First-principles data

formula  space group  functional  result  experiment
PtBaGe3  I4mm  r²SCAN  lattice constant a 4.598 Å; lattice constant c 10.25 Å; density 8.438 g/cm³; mean distance to the nearest neighbour 2.717 Å  a = 4.564, c = 10.234 Å (293 K, Guinier powder XRD)
PbSnBa2O6  C2/m  HSE  lattice constant a 10.26 Å; lattice constant b 5.925 Å; lattice constant c 5.955 Å; density 7.840 g/cm³; mean distance to the nearest neighbour 2.205 Å; β of the conventional cell 125.4 °  -